When KAlSeS [Cc] is calculated with DFT (PBE), the calculated band gap is 3.07 eV. In the lab, MgAl2C2 (P-3m1) shows a volume of 11.49 Å³/atom (298 K, diffraction). We ran DFT (PBE) on T2-MgAl2C2 [P-3m1] and found that its mean atomic volume is 11.6 Å³ per atom. We ran r2SCAN+rVV10 on Cs2TlNbTe4 [I-42d] and found that its magnetic moment is 0.00 Bohr magnetons per atom. When CdFeS2 [P-4m2] is calculated with hybrid DFT (HSE06), the calculated E_g^dir is 2.69 eV. In experiments on TlNO3 (orthorhombic, Pnma), the density is 5.56 g/cm³ (single crystal). We ran r2SCAN+rVV10 on TlNO3 [Pnma] and found that its ρ is 5.78 g cm⁻³, its formation energy with respect to competing phases is 14 meV per atom and its energy of cohesion is 3.76 eV atom⁻¹. We ran DFT (r2SCAN) on Li2RhCd [F-43m] and found that its enthalpy of formation is -0.21 eV atom⁻¹. When PdAuF5 [P-1] is calculated with DFT (r2SCAN), the calculated band gap is 0.56 eV. We ran DFT (r2SCAN) on TaW3C [P4/nmm] and found that its ρ is 17.60 g cm⁻³, its formation energy with respect to competing phases is -1 meV per atom, its energy of cohesion is 8.17 eV atom⁻¹ and its electronic density of states at the Fermi level N(E_F) is 0.36 per eV per atom. We ran DFT (r2SCAN) on LaIr3Si2 [P6/mmm] and found that its enthalpy of formation is -1.01 eV atom⁻¹. When MnVO3 [P-1] (double counting: following, kelvin: 600) is calculated with PBEsol+DMFT at 600 K, paramagnetic, the paramagnetic DFT+DMFT gap is 0.6 eV, the largest persistent on-site moment along one axis in the paramagnetic DMFT solution is 4.8 μ_B and the maximum root-mean-square z component of the instantaneous local moment in DMFT is 4.81 μ_B. When SrCa2BN3 [P4/mmm] is calculated with DFT (r2SCAN), the calculated band gap is 0.49 eV. When BaCaMo2O8 [I-4] is calculated with hybrid DFT (HSE06), the calculated E_g^dir is 5.33 eV, the ρ is 4.58 g cm⁻³ and the formation energy with respect to competing phases is 32 meV per atom. When K2TeO3 [P-3] is calculated with DD-r2SCANH with spin-orbit coupling, the smallest vertical gap relative to the band gap E_g, both from DD-r2SCANH is 0.23 eV. We ran DFT (PBE) on GdRh3Si2 [Imma] and found that its largest atomic magnetic moment is 6.96 μ_B, its magnetic polarization J is 0.85 T, its magnitude of the spin polarisation P at the Fermi energy is 5 % and its energy change from FM to the most stable non-FM ordering is 3 meV per magnetic atom. As measured, RbBrCl2 (phase not stated) has a formation enthalpy of -116.2 kcal/mol (298 K). We ran DFT (r2SCAN) on RbBrCl2 [P6_222] and found that its enthalpy of formation is -1.09 eV atom⁻¹. We ran DFT (r2SCAN) on Y2Ir3Al [R-3m] and found that its magnetic moment is 0.00 Bohr magnetons per atom.